Simulation summary

## In<sub>2</sub>Se<sub>3</sub> (space group Cc), evaluated at temperature T = 300 K
r2SCAN+rVV10 results
median mean free path (MFP) of heat-conducting phonons: 47 nm
median v<sub>g</sub> (heat carriers): 1.5 km/s
median lifetime of heat-carrying phonons: 27 ps

## SrBiSbO<sub>6</sub> (space group P-31c), n-type conduction
r2SCAN + spin-orbit coupling results
maximum power factor divided by relaxation time at 300 K: 2.8 ×10¹⁰ W/(m K² s)
maximum power factor divided by relaxation time at 600 K: 8.0 ×10¹⁰ W/(m K² s)
maximum power factor divided by relaxation time at 900 K: 14 ×10¹⁰ W/(m K² s)

## Sr3ZnPtO6 (space group R-3c)
r2SCAN results
ε<sub>∞</sub>: 4.34
ionic dielectric constant: 8.74
optical refractive index: 2.08
linear birefringence: 0.153
reflectivity below the band gap: 0.123
electronic part of the polarisability (α<sub>el</sub>): 18.8 Å³ per formula unit

## MgGa<sub>2</sub>Se<sub>2</sub>S<sub>2</sub> (space group R-3m)
r2SCAN+rVV10 results
average frequency weighted by the Mg partial VDOS: 238 cm⁻¹
average frequency weighted by the Ga partial VDOS: 179 cm⁻¹
average frequency weighted by the Se partial VDOS: 156 cm⁻¹
average frequency weighted by the S partial VDOS: 252 cm⁻¹

## ordered Ba<sub>0.5</sub>Sr<sub>0.5</sub>HfO<sub>3</sub> (space group I-42m), n-type conduction
HSE06 + spin-orbit coupling results
Seebeck coefficient (1e+18 cm⁻³ doping, 300 K): -476 μV K⁻¹
Seebeck coefficient (1e+19 cm⁻³ doping, 300 K): -284 μV K⁻¹
Seebeck coefficient (1e+20 cm⁻³ doping, 300 K): -127 μV K⁻¹
Seebeck coefficient (1e+21 cm⁻³ doping, 300 K): -43 μV K⁻¹

## La2YScS6 (space group P21/c), holes
HSE06 + spin-orbit coupling results
Seebeck coefficient (1e+18 cm⁻³ doping, 600 K): 561 μV K⁻¹
Seebeck coefficient (1e+19 cm⁻³ doping, 600 K): 364 μV K⁻¹
Seebeck coefficient (1e+20 cm⁻³ doping, 600 K): 186 μV K⁻¹
Seebeck coefficient (1e+21 cm⁻³ doping, 600 K): 79 μV K⁻¹

## SrAg<sub>2</sub>O<sub>4</sub> (space group I4<sub>1</sub>/a), n-type conduction
r2SCAN + spin-orbit coupling results
remark: The undoped crystal's own electrons and holes change the coefficient by 10 μV/K or more up to 10¹⁸ per cm³ at 900 K, and the second set's often at heavier doping and lower temperature too. Those values hang on the gap, and on giving electrons and holes the same relaxation time. r2SCAN usually makes a gap too narrow. HSE06 gives these bands a gap of 2.47 eV
Seebeck coefficient (1e+18 cm⁻³ doping, 600 K): -725 μV K⁻¹
Seebeck coefficient (1e+19 cm⁻³ doping, 600 K): -527 μV K⁻¹
Seebeck coefficient (1e+20 cm⁻³ doping, 600 K): -329 μV K⁻¹
Seebeck coefficient (1e+21 cm⁻³ doping, 600 K): -138 μV K⁻¹

## PdSnF<sub>6</sub> (space group R-3)
r2SCAN and HSE06 results
low-frequency dielectric constant: 5

## Ba2In2O5 (space group Ima2)
r2SCAN results
rms displacement of O along the a axis at 298 K: 0.097 Å
rms vibrational amplitude of O in the b direction at 298 K: 0.101 Å
u<sub>rms</sub> of O along c at 298 K: 0.108 Å

## Sn<sub>3</sub>O<sub>4</sub> (space group P4<sub>2</sub>/mbc), evaluated at temperature T = 600 K
r2SCAN results
lattice thermal conductivity κ<sub>L</sub> in the a direction: 2.6 W/(m·K)
b-axis lattice thermal conductivity: 2.6 W/(m·K)
phonon thermal conductivity parallel to c: 4.8 W/(m·K)

## AlTa3N4 (space group Pm-3m)
r2SCAN results
remark: has imaginary modes
most negative phonon frequency: -307 cm⁻¹
maximum phonon frequency: 631 cm⁻¹

## SrGeO<sub>3</sub> (space group P2<sub>1</sub>2<sub>1</sub>2<sub>1</sub>)
r2SCAN results
remark: signs depend on the cell's orientation
piezoelectric modulus e<sub>14</sub>: -0.08 C/m²
piezoelectric modulus e<sub>25</sub>: -0.03 C/m²
piezoelectric modulus e<sub>36</sub>: -0.17 C/m²

## ZnTiSb<sub>2</sub>O<sub>6</sub> (space group P1)
r2SCAN results
remark: signs depend on the cell's orientation
purely electronic Pockels coefficient r11: 1.52 pm/V
purely electronic Pockels coefficient r51: 0.83 pm/V
purely electronic Pockels coefficient r21: -0.15 pm/V
purely electronic Pockels coefficient r22: -0.55 pm/V
purely electronic Pockels coefficient r61: -0.36 pm/V
purely electronic Pockels coefficient r13: 0.70 pm/V

## ZnScGaO4 (space group R3m)
r2SCAN results
square of the largest thickness-shear coupling factor k: 1.6 %
max. e31,f (clamped film): 0.47 C/m²
maximum energy harvesting figure of merit: 1.8 GPa

## Li<sub>4</sub>Al<sub>3</sub>Ge<sub>3</sub>O<sub>12</sub>Cl sodalite
r2SCAN results
rms vibrational amplitude of lithium along a single axis at T = 0 K: 0.088 Å
rms vibrational amplitude of aluminum along a single axis at T = 0 K: 0.045 Å
rms vibrational amplitude of germanium along a single axis at T = 0 K: 0.037 Å
rms vibrational amplitude of oxygen along a single axis at T = 0 K: 0.058 Å
rms vibrational amplitude of chlorine along a single axis at T = 0 K: 0.068 Å

## YAuPb (space group F-43m), p-type carriers
r2SCAN + spin-orbit coupling results
remark: The undoped crystal's own electrons and holes change the coefficient by 10 μV/K or more up to 10²⁰ per cm³ at 300 K, up to 10²⁰ at 600 K and up to 10²⁰ at 900 K, and the second set's often at heavier doping and lower temperature too. Those values, of which some even have their sign reversed, hang on the overlap, and on giving electrons and holes the same relaxation time. r2SCAN can close a real gap. HSE06 gives these bands no gap
Seebeck coefficient (1e+18 cm⁻³ doping, 300 K): -27 μV K⁻¹
Seebeck coefficient (1e+19 cm⁻³ doping, 300 K): -22 μV K⁻¹
Seebeck coefficient (1e+20 cm⁻³ doping, 300 K): 29 μV K⁻¹
Seebeck coefficient (1e+21 cm⁻³ doping, 300 K): 21 μV K⁻¹

## Sr<sub>4</sub>Sn<sub>4</sub>O<sub>11</sub> (space group P1), p-type carriers
HSE06 + spin-orbit coupling results
maximum power factor divided by relaxation time at 300 K: 6.7 ×10¹⁰ W/(m K² s)
maximum power factor divided by relaxation time at 600 K: 13 ×10¹⁰ W/(m K² s)
maximum power factor divided by relaxation time at 900 K: 19 ×10¹⁰ W/(m K² s)

## rock-salt ScN (space group Fm-3m), at 600 K
r2SCAN results
cutoff frequency for 50% of the phonon heat transport: 187 cm⁻¹
cutoff frequency for 90% of the phonon heat transport: 397 cm⁻¹

## CdCl2-type NiI2 (space group R-3m), at 600 K
r2SCAN+U+rVV10 results
median mean free path (MFP) of heat-conducting phonons: 9.2 nm
median v<sub>g</sub> (heat carriers): 1.7 km/s
median lifetime of heat-carrying phonons: 5.1 ps

## SrCrIrO<sub>6</sub> (space group P312)
r2SCAN+U and HSE06 results
ε<sub>∞</sub>: 6.26
ionic dielectric constant: 6.78
optical refractive index: 2.50
linear birefringence: 0.869
reflectivity below the band gap: 0.184
electronic part of the polarisability (α<sub>el</sub>): 18.4 Å³ per formula unit

## CsMnO4 (space group Pnma), electrons
r2SCAN + spin-orbit coupling results
remark: The electrons are so heavy that they may hop rather than move in bands, which the calculation assumes
Seebeck coefficient (1e+18 cm⁻³ doping, 300 K): -761 μV K⁻¹
Seebeck coefficient (1e+19 cm⁻³ doping, 300 K): -563 μV K⁻¹
Seebeck coefficient (1e+20 cm⁻³ doping, 300 K): -367 μV K⁻¹
Seebeck coefficient (1e+21 cm⁻³ doping, 300 K): -184 μV K⁻¹

## SrCa<sub>2</sub>S<sub>3</sub> (space group P-3m1)
r2SCAN results
average frequency weighted by the Sr partial VDOS: 127 cm⁻¹
average frequency weighted by the Ca partial VDOS: 180 cm⁻¹
average frequency weighted by the S partial VDOS: 210 cm⁻¹

## Sr<sub>4</sub>AsNTe (space group Cmcm)
r2SCAN and r2SCAN+rVV10 results
remark: has imaginary modes
ε<sub>∞</sub>: 6.79
optical refractive index: 2.61
linear birefringence: 0.085
reflectivity below the band gap: 0.198
electronic part of the polarisability (α<sub>el</sub>): 32.4 Å³ per formula unit
highest infrared-active longitudinal optical mode frequency: 410 cm⁻¹

## ZnGa<sub>2</sub>SiAs<sub>4</sub> (space group I-42m)
r2SCAN results
remark: signs depend on the cell's orientation
NLO coefficient d14: -98.9 pm/V

## CaZrO<sub>3</sub> (space group R3c), n-type conduction
r2SCAN + spin-orbit coupling results
maximum power factor divided by relaxation time at 300 K: 13 ×10¹⁰ W/(m K² s)
maximum power factor divided by relaxation time at 600 K: 40 ×10¹⁰ W/(m K² s)
maximum power factor divided by relaxation time at 900 K: 57 ×10¹⁰ W/(m K² s)

## Ba<sub>3</sub>MgU<sub>2</sub>O<sub>9</sub> (space group P-3m1)
r2SCAN+U results
remark: has imaginary modes
most negative phonon frequency: -94 cm⁻¹
maximum phonon frequency: 773 cm⁻¹
highest LO phonon frequency at Γ: 770 cm⁻¹

## K<sub>3</sub>B<sub>3</sub>O<sub>4</sub>(OH)<sub>4</sub>·2H<sub>2</sub>O (space group Cmc2<sub>1</sub>)
r2SCAN results
elastic tensor component C<sub>11</sub>: 73.0 GPa
elastic tensor component C<sub>12</sub>: 29.9 GPa
elastic tensor component C<sub>13</sub>: 28.0 GPa
elastic tensor component C<sub>22</sub>: 65.2 GPa
elastic tensor component C<sub>23</sub>: 18.5 GPa
elastic tensor component C<sub>33</sub>: 53.9 GPa

## Ca<sub>2</sub>Pt<sub>3</sub>O<sub>8</sub> (space group R-3m), evaluated at temperature T = 600 K
r2SCAN results
frequency ω at which the normalized cumulative κ<sub>L</sub> of 100 nm grains reaches 50%: 86 cm⁻¹
frequency ω at which the normalized cumulative κ<sub>L</sub> of 100 nm grains reaches 90%: 220 cm⁻¹

## PrPS<sub>4</sub> (space group I4<sub>1</sub>/acd), evaluated at temperature T = 600 K
r2SCAN results
cutoff frequency for 50% of the phonon heat transport: 30 cm⁻¹
cutoff frequency for 90% of the phonon heat transport: 62 cm⁻¹

## fergusonite YbNbO<sub>4</sub>
r2SCAN results
computed minimum direct band gap: 0.94 eV
computed SOC-corrected band gap: 0.73 eV
lab value: band gap = 4.9 eV (monoclinic fergusonite, powder, UV-vis diffuse reflectance)

## SrGa<sub>2</sub>As<sub>2</sub> (space group P2/m), p-type carriers
r2SCAN + spin-orbit coupling results
remark: The undoped crystal's own electrons and holes change the coefficient by 10 μV/K or more up to 10¹⁹ per cm³ at 900 K, and the second set's often at heavier doping and lower temperature too. Those values hang on the gap, and on giving electrons and holes the same relaxation time. r2SCAN usually makes a gap too narrow. HSE06 gives these bands a gap of 0.83 eV
Seebeck coefficient (1e+18 cm⁻³ doping, 600 K): 494 μV K⁻¹
Seebeck coefficient (1e+19 cm⁻³ doping, 600 K): 307 μV K⁻¹
Seebeck coefficient (1e+20 cm⁻³ doping, 600 K): 126 μV K⁻¹

## CaTi<sub>3</sub>O<sub>7</sub> (space group Pnma)
r2SCAN results
rms displacement of O along the a axis at 298 K: 0.104 Å
rms vibrational amplitude of O in the b direction at 298 K: 0.093 Å
u<sub>rms</sub> of O along c at 298 K: 0.096 Å